Simulation summary

Formula	Symmetry	System	Theory	Result	observed
WMoS4	Cm	sheet, 1 layer	GW (G0W0@r2SCAN)	theoretical minimum direct band gap 2.706 eV	bulk WMoS4 (alloy, P63/mmc): smallest direct gap = 1.92 eV (80 K, reflectance)
rutile GeO2	P42/mnm	Ir substituting for Ge, 1 in 16	DFT (PBEsol)	substitution energy 3.28 eV	-
Fe8Ni	I4/mmm, #139	(110) surface plane, 11.9 Å thick film	DFT (PBEsol)	work function φ 4.93 eV	-
Hf2TiIr2PdZnIn2	Amm2	-	DFT (PBEsol)	mean atomic volume 17.1 Å3/atom	-